{"formula": "lithium hexahydridoplatinate(IV)", "sg": "No. 225", "case": "+1% uniaxial strain along [110]", "xc": "vdW-DF-C09", "calculated electronic band gap [eV]": 2.61}
{"formula": "Ga2ScAl3N4P2", "sg": "No. 8", "case": "+2% biaxial strain in the (001) plane, other dimensions held", "xc": "DFT (PBEsol)", "calculated electronic band gap [eV]": 0.00}
{"formula": "nitrogen", "sg": "No. 71", "case": "at 6 GPa", "xc": "r²SCAN+D3(BJ)", "average volume per atom [Å^3/atom]": 13.2}
{"formula": "Sr2CdAuZn4", "sg": "No. 6", "xc": "PET-MAD-S 1.6 (machine-learned potential)", "formation energy from the elements [eV per atom]": -0.34}
{"formula": "Sn3PtS8", "sg": "P-3m1", "xc": "rev-vdW-DF2", "formation energy from the elements [eV per atom]": -0.50}
{"formula": "GaSiO3", "sg": "No. 162", "xc": "G0W0+BSE", "refractive index at 589 nm including excitonic effects": 1.825}
{"formula": "Mn3Ge", "sg": "Pm-3m", "case": "spins up-up-down", "xc": "r²SCAN+SOC", "near-Fermi-level density of states (DOS, window half-width ≈ 0.2 eV) [states/eV per atom]": 0.507, "largest atomic spin magnetic moment [Bohr magnetons]": 3.395, "magnitude of the largest atomic orbital magnetic moment [Bohr magnetons]": 0.009, "measured": "Mn3Ge (P63/mmc): ordered moment = 2.5 μB (for Mn, roughly, at 100 K, by neutron diffraction, on a powder)"}
{"formula": "Ti5Ni6Cu", "sg": "Immm", "xc": "HSE06 hybrid DFT", "calculated electronic band gap [eV]": 0.00}
{"formula": "Te2SeSO8", "sg": "No. 8", "xc": "r2SCAN meta-GGA", "average volume per atom [Å^3/atom]": 15.2}
{"formula": "SrAg2SeTe", "sg": "No. 156", "case": "-1.5% biaxial strain in the (10-10) plane", "xc": "r²SCAN-L", "calculated minimum direct band gap [eV]": 0.704}
{"formula": "C15 ScIr2", "sg": "No. 227", "xc": "HSE06 hybrid DFT", "calculated electronic band gap [eV]": 0.00, "measured": "band gap = 0 eV (a metal, no gap)"}
{"formula": "C10H8Cl2F2N2Pt", "sg": "No. 2", "case": "at 1.5 GPa", "xc": "rVV10", "lowest optical phonon frequency at Γ (imaginary shown as negative) [cm⁻¹]": 69.75}